{"formula": "CoNi5O6", "sg": "P-3m1, trigonal", "case": "+1.2% biaxial strain in the (0001) plane", "xc": "AM05", "atomic volume [A^3/atom]": 8.8}
{"formula": "TiNiSi4", "sg": "P4/mmm, tetragonal", "xc": "DFT (LDA)", "atomic volume [A^3/atom]": 14.1}
{"formula": "half-Heusler MgCuSn", "measured": "volume 20.09 Å³/atom (diffraction)", "xc": "DFT (r2SCAN)", "atomic volume [A^3/atom]": 19.7}
{"formula": "NiGa4", "sg": "I4/mmm", "xc": "DFT (PBEsol)", "atomic volume [A^3/atom]": 16.5}
{"formula": "B2 RuAl", "sg": "Pm-3m", "measured": "volume 13.39 Å³/atom (diffraction)", "xc": "DFT (r2SCAN)", "atomic volume [A^3/atom]": 13.3}
{"formula": "NaCrSe2", "sg": "R-3m", "measured": "volume 20.34 Å³/atom (4 K, diffraction)", "xc": "DFT (PBE)", "atomic volume [A^3/atom]": 21.1}
{"formula": "lanthanum lutetium oxide", "sg": "P3m1, trigonal", "case": "-2.4% biaxial strain in the (0001) plane", "xc": "DFT (PBE)", "atomic volume [A^3/atom]": 14.4}
{"formula": "AgS4Cl", "sg": "I4_1/amd, tetragonal", "xc": "PET-OMat-S (machine-learned potential)", "atomic volume [A^3/atom]": 26.1}
{"formula": "Ag2SnBr6", "sg": "Fm-3m", "xc": "DFT (PBE)", "atomic volume [A^3/atom]": 31.9}
{"formula": "CdSnO3", "sg": "C2/m", "xc": "SevenNet-l3i5 (machine-learned potential)", "atomic volume [A^3/atom]": 14.5}
{"formula": "HfZr2S6", "sg": "Immm, orthorhombic", "xc": "DFT (LDA)", "atomic volume [A^3/atom]": 19.3}
{"formula": "CoNiSi4", "sg": "C2/m, monoclinic", "xc": "DFT (PBEsol)", "atomic volume [A^3/atom]": 12.6}
{"formula": "lutetium tantalate", "sg": "P-4m2, tetragonal", "measured": "LuTaO4 (P2/c): volume 11.92 Å³/atom (diffraction)", "xc": "SevenNet-l3i5+D3(BJ) (machine-learned potential)", "atomic volume [A^3/atom]": 10.9}
{"formula": "AlInSe2Te", "sg": "R3m, rhombohedral", "xc": "PBE+D3(BJ)", "atomic volume [A^3/atom]": 24.6}
{"formula": "silver gallium telluride", "sg": "Pmn2_1, orthorhombic", "measured": "AgGaTe2 (I-42d): volume 29.51 Å³/atom (diffraction)", "xc": "DFT (PBEsol)", "atomic volume [A^3/atom]": 30.1}
{"formula": "Nb5Ga13", "sg": "Cmmm", "case": "-2% uniaxial strain along [001]", "measured": "unstrained Nb5Ga13 (Cmmm): volume 15.99 Å³/atom (diffraction)", "xc": "PET-OMAD-S (machine-learned potential)", "atomic volume [A^3/atom]": 15.6}
{"formula": "Ge4C", "sg": "I-4m2, tetragonal", "xc": "revTPSS", "atomic volume [A^3/atom]": 18.2}
{"formula": "ordered Hf0.25Zr0.25Ti0.5Si", "sg": "Pm, monoclinic", "case": "+1.5% biaxial strain in the (010) plane", "xc": "SevenNet-l3i5 (machine-learned potential)", "atomic volume [A^3/atom]": 16.6}
{"formula": "CuSe", "sg": "F-43m", "measured": "CuSe (P63/mmc): volume 19.31 Å³/atom (diffraction)", "xc": "DFT (PBE)", "atomic volume [A^3/atom]": 20.8}
{"formula": "LaPTe3", "sg": "P2_1/m, monoclinic", "xc": "DFT (LDA)", "atomic volume [A^3/atom]": 28.4}
{"formula": "ordered Sn0.625Si0.375", "sg": "P3m1, trigonal", "case": "-0.75% biaxial strain in the (0001) plane", "xc": "MACE-MPA-0 (machine-learned potential)", "atomic volume [A^3/atom]": 29.1}
{"formula": "Ir2NiCoAl4", "sg": "Cmmm", "xc": "DFT (PBEsol)", "atomic volume [A^3/atom]": 12.5}
{"formula": "Mo3C2", "sg": "P6_3/mmc, hexagonal", "case": "at 8 GPa", "xc": "DFT (PBEsol)", "atomic volume [A^3/atom]": 11.6}
{"formula": "KRbFBr", "sg": "Pmmm, orthorhombic", "case": "at 3 GPa", "xc": "DFT (LDA)", "atomic volume [A^3/atom]": 22.6}
{"formula": "YScN2", "sg": "P3m1, trigonal", "case": "-1% biaxial strain in the (0001) plane", "xc": "DFT (PBEsol)", "atomic volume [A^3/atom]": 12.5}
{"formula": "CsLuS2", "sg": "R-3m, rhombohedral", "xc": "DFT (PBE)", "atomic volume [A^3/atom]": 28.3}
{"formula": "Y5Si3", "sg": "P63/mcm", "case": "-1.5% uniaxial strain along [0001]", "xc": "PET-OMAD-S (machine-learned potential)", "atomic volume [A^3/atom]": 23.6}
{"formula": "LaCa", "sg": "P4/mmm, tetragonal", "xc": "DFT (r2SCAN)", "atomic volume [A^3/atom]": 40.1}
{"formula": "W5Mo2", "sg": "Fmmm, orthorhombic", "case": "+3.6% uniaxial strain along [010]", "xc": "DFT (r2SCAN)", "atomic volume [A^3/atom]": 16.1}
{"formula": "Re2Cr", "sg": "P-3m1, trigonal", "xc": "DFT (PBEsol)", "atomic volume [A^3/atom]": 13.7}
{"formula": "Mn3InC", "sg": "Pm-3m, cubic", "case": "spins alternating (111) planes", "xc": "DFT (PBEsol)", "atomic volume [A^3/atom]": 11.6}
{"formula": "NaLiSiH6", "sg": "F-43m", "case": "-0.5% uniaxial strain along [111]", "xc": "PET-OMAD-S (machine-learned potential)", "atomic volume [A^3/atom]": 9.6}